Computed values

OFR2 run on TiRhAl₅ in P4/mmm finished: computed E_gap = 0.00 eV
HISS+SOC run on BaAu₂O₄ in I4₁/a finished: volume per atom = 15.1 A^3/atom [measured: volume 15.14 Å³/atom (diffraction)]
GAM run on Ca₂SnS₄ in Pbam finished: enthalpy of formation = -1.13 eV/atom
SOGGA run on PbCd5Te6 in R3 finished: volume per atom = 35.4 A^3/atom
DFT-r2SCAN run on NH4At in Imm2, +2% biaxial strain in the (001) plane finished: a = 5.498 Å, lattice parameter b = 7.575 Å, mass density = 3.581 g/cm3, mean distance to the closest neighbouring atom = 1.298 Å, shortest At nearest-neighbour distance = 2.650 Å, maximum first-shell bond length around astatine = 2.983 Å
MACE-MPA-0+D3(BJ) (machine-learned potential) run on HfSeH₂ in R3̄m, -3% biaxial strain in the (0001) plane, other dimensions held finished: min. optical phonon freq. at Γ (imag. as negative) = 49.94 1/cm
DFT-r2SCAN run on LiSnF₃ in R3m (remark: doubtful: two programs disagree under PBEsol) finished: volume per atom = 13.1 A^3/atom
SCAN run on MgIr₃ in Imm2 finished: average DOS within approximately ±0.2 eV of the Fermi level = 0.406 states/eV per atom, average electron speed at the Fermi level = 6.031 10⁵ m/s